Al2TeSe4 in I4/m, No. 87 / r²SCAN / lowest zone-center optical phonon frequency (negative if imaginary) 91.37 cm⁻¹ / κ_l,avg (300 K) 4.454 W/(m·K) / lattice thermal conductivity κ_⊥ (normal to c) at room temperature 3.704 W/(m·K) / c-axis component of the lattice thermal conductivity tensor at room temperature 5.954 W/(m·K) / mean κ_lat of the monoisotopic crystal at room temperature 4.556 W/(m·K)
LiLaSn2O6 in R3, No. 146 / r²SCAN / lowest zone-center optical phonon frequency (negative if imaginary) 81.99 cm⁻¹ / ⟨ε_∞⟩ 4.162 / zero-frequency electronic refractive index (directional average) 2.040 / linear birefringence (e-ray index minus o-ray index) -0.038
Si6CSn2Ge3 in C2, No. 5 / r²SCAN / lowest zone-center optical phonon frequency (negative if imaginary) 80.62 cm⁻¹
calcium pyrovanadate in P-1, No. 2 / r²SCAN / lowest zone-center optical phonon frequency (negative if imaginary) 63.00 cm⁻¹ / ⟨ε_∞⟩ 3.776 / zero-frequency electronic refractive index (directional average) 1.943
In2AlSb3 in P3m1, No. 156 / GGA-PBEsol / lowest zone-center optical phonon frequency (negative if imaginary) 23.41 cm⁻¹
Ga3Al3TeSe2S3 in P31m, No. 157, -1% biaxial strain in the (0001) plane / r²SCAN+D3(BJ) / lowest zone-center optical phonon frequency (negative if imaginary) 67.08 cm⁻¹
Ga7P3As3Sb in R3m, No. 160, -1.2% uniaxial strain along [0001] / GGA-PBEsol / lowest zone-center optical phonon frequency (negative if imaginary) 33.03 cm⁻¹
As2O2S in C2/c, No. 15 / GGA-PBEsol / lowest zone-center optical phonon frequency (negative if imaginary) 53.63 cm⁻¹ / ⟨ε_∞⟩ 6.335 / zero-frequency electronic refractive index (directional average) 2.517
YCo2Ge2 in I4/mmm, No. 139, +3% biaxial strain in the (001) plane, other dimensions held / MACE-MPA-0 (machine-learned potential) / lowest zone-center optical phonon frequency (negative if imaginary) 91.11 cm⁻¹
BaCaZnTe3 in Cmcm, No. 63, +2.25% shear strain between [001] and [100] / r²SCAN / lowest zone-center optical phonon frequency (negative if imaginary) 29.30 cm⁻¹ / ⟨ε_∞⟩ 6.394 / zero-frequency electronic refractive index (directional average) 2.529
NaIF2 in P63/mmc, No. 194 / GGA-PBEsol / lowest zone-center optical phonon frequency (negative if imaginary) -64.69 cm⁻¹
Ga7AlN5As3 in P3m1, -3% biaxial strain in the (0001) plane / r²SCAN / lowest zone-center optical phonon frequency (negative if imaginary) 48.89 cm⁻¹
nickel(IV) oxide in P63mc, No. 186, +0.75% biaxial strain in the (0001) plane / vdW-DF-cx (remark: doubtful: it relaxed to a cell whose proportions differ from the given one's by over 8%) / lowest zone-center optical phonon frequency (negative if imaginary) 39.08 cm⁻¹
Ti2TaMoNb2C6 in C2, No. 5, -1% biaxial strain in the (001) plane / GGA-PBEsol / lowest zone-center optical phonon frequency (negative if imaginary) 112.4 cm⁻¹
In4Se3S in R3m, -1% biaxial strain in the (0001) plane / HSE06+D3(BJ) / lowest zone-center optical phonon frequency (negative if imaginary) 22.48 cm⁻¹
dimagnesium silicate in Fddd, No. 70 / r²SCAN / lowest zone-center optical phonon frequency (negative if imaginary) 68.73 cm⁻¹
Cr6O in P-31m, No. 162 / PET-OMAD-S (machine-learned potential) / lowest zone-center optical phonon frequency (negative if imaginary) 70.17 cm⁻¹
CaYSeS in R3m, +1.2% shear strain between [0001] and [1-100] / MACE-MPA-0 (machine-learned potential) / lowest zone-center optical phonon frequency (negative if imaginary) 128.1 cm⁻¹
hexagonal tantalum diboride / rev-vdW-DF2 / lowest zone-center optical phonon frequency (negative if imaginary) 398.0 cm⁻¹
Ta5Fe in Cmmm / MACE-MPA-0 (machine-learned potential) / lowest zone-center optical phonon frequency (negative if imaginary) 87.90 cm⁻¹
dhcp palladium, -1.6% uniaxial strain along [11-20] / MEAM (force field) / lowest zone-center optical phonon frequency (negative if imaginary) 60.17 cm⁻¹
PbSi3C3Sn in Pm, No. 6 / GGA-PBEsol / lowest zone-center optical phonon frequency (negative if imaginary) 67.39 cm⁻¹
MnCoNi4 in Pmm2, No. 25, at 10 GPa / r²SCAN / lowest zone-center optical phonon frequency (negative if imaginary) 104.6 cm⁻¹
tantalum(IV) selenide in R-3m, No. 166, -2.25% uniaxial strain along [11-20], other dimensions held / r²SCAN+D3(BJ) / lowest zone-center optical phonon frequency (negative if imaginary) 153.8 cm⁻¹
Cs2LiAlF6 in P-3m1, No. 164, on the lattice of Cs2LiRhF6 / r²SCAN+D3(BJ) / lowest zone-center optical phonon frequency (negative if imaginary) 45.65 cm⁻¹ / ⟨ε_∞⟩ 2.097 / zero-frequency electronic refractive index (directional average) 1.448 / linear birefringence (e-ray index minus o-ray index) -0.012
ZrSe2Br2 in C2/m, -1.2% biaxial strain in the (001) plane / r²SCAN+D3(BJ) / lowest zone-center optical phonon frequency (negative if imaginary) 56.51 cm⁻¹
lead hafnium oxide in Ima2, No. 46 / GGA-PBEsol / lowest zone-center optical phonon frequency (negative if imaginary) 52.28 cm⁻¹
chalcopyrite zinc tin diphosphide in I-42d, No. 122, -1% biaxial strain in the (001) plane / GGA-PBEsol / lowest zone-center optical phonon frequency (negative if imaginary) 77.29 cm⁻¹ / κ_l,avg (300 K) 39.17 W/(m·K) / lattice thermal conductivity κ_⊥ (normal to c) at room temperature 37.69 W/(m·K) / c-axis component of the lattice thermal conductivity tensor at room temperature 42.15 W/(m·K) / mean κ_lat of the monoisotopic crystal at room temperature 45.56 W/(m·K) [experiment: unstrained ZnSnP2 (I-42d): thermal conductivity 4.2 W/(m K) (polycrystal, 300 K, flash thermal diffusivity)]
HgP2 in Pna21, No. 33, -1.5% uniaxial strain along [001] / r²SCAN / lowest zone-center optical phonon frequency (negative if imaginary) 41.67 cm⁻¹ / ⟨ε_∞⟩ 11.70 / zero-frequency electronic refractive index (directional average) 3.420
PtCu3 in C2/m, No. 12 / MACE-MPA-0 (machine-learned potential) / lowest zone-center optical phonon frequency (negative if imaginary) 94.26 cm⁻¹
Cs4BeSb2 in R-3m, No. 166 / r²SCAN / lowest zone-center optical phonon frequency (negative if imaginary) 24.75 cm⁻¹ / κ_l,avg (300 K) 0.521 W/(m·K) / lattice thermal conductivity κ_⊥ (normal to c) at room temperature 0.542 W/(m·K) / c-axis component of the lattice thermal conductivity tensor at room temperature 0.480 W/(m·K) / mean κ_lat of the monoisotopic crystal at room temperature 0.522 W/(m·K)
InGa4P2As3 in R3m, +2.4% biaxial strain in the (0001) plane / GGA-PBEsol / lowest zone-center optical phonon frequency (negative if imaginary) 41.33 cm⁻¹